1. ZrTe<sub>2</sub> (No. 164), free-standing 2D crystal, 1 layer thick: LDA enthalpy of formation -0.86 eV per atom
2. Ca3MgF8 (Pm-3m): PW91 enthalpy of formation -3.83 eV per atom
3. Nb<sub>2</sub>LiNaO<sub>6</sub> (No. 15): PBEsol enthalpy of formation -2.56 eV per atom
4. CdCl<sub>2</sub> (No. 115): LDA enthalpy of formation -1.21 eV per atom; vs measured: CdCl2 (C19, R-3m): formation enthalpy -1.353 eV/atom (298.15 K)
5. Cs<sub>2</sub>HI (No. 127): PBE enthalpy of formation -0.86 eV per atom
6. Ba3B6Ge2O16 (P-1): MACE-MPA-0 (machine-learned potential) enthalpy of formation -2.65 eV per atom
7. Zn3CdSSeTe2 (Pmm2): PBE enthalpy of formation -0.55 eV per atom
8. perovskite ScGdO<sub>3</sub>: r2SCAN (remark: doubtful: it includes the strain energy of another functional's geometry) enthalpy of formation -3.81 eV per atom
9. Zn<sub>2</sub>MgHg<sub>2</sub>S<sub>2</sub>Te<sub>3</sub> (No. 6): PBEsol enthalpy of formation -0.40 eV per atom
10. HfTi3O8 (I-42m): SevenNet-l3i5 (machine-learned potential) enthalpy of formation -3.07 eV per atom
11. Mo<sub>3</sub>ZrTe<sub>8</sub> (No. 6): r2SCAN+SOC (remark: doubtful: it includes the strain energy of another functional's geometry) enthalpy of formation -0.37 eV per atom
12. SnSiGeC<sub>3</sub> (No. 8): PBEsol enthalpy of formation 0.39 eV per atom
13. Ge<sub>3</sub>Sb<sub>6</sub>Se<sub>2</sub>STe<sub>9</sub>, free-standing 2D crystal: LDA (remark: doubtful: it includes the strain energy of another functional's geometry) enthalpy of formation -0.12 eV per atom
14. Al3InAs4 (P-43m): PET-MAD-S 1.6 (machine-learned potential) enthalpy of formation -0.54 eV per atom
15. MgZn5O6 (P31m): PBE+D3(BJ) (remark: doubtful: it includes the strain energy of another functional's geometry) enthalpy of formation -1.63 eV per atom
16. CaC2-type YC<sub>2</sub>: r2SCAN enthalpy of formation -0.45 eV per atom; vs measured: formation enthalpy -98.01 kJ/mol (High-temperature mass spectrometry of De Maria et al.)